Simulation summary

Calculations on B1 NaBr with GGA-PBEsol yield a volume per atom of 25.9 Å³/atom. When it is measured, the volume is 26.64 Å³/atom (diffraction).
With GGA-PBE, we obtain for a sheet of AuBr a VBM depth below vacuum of 5.83 eV.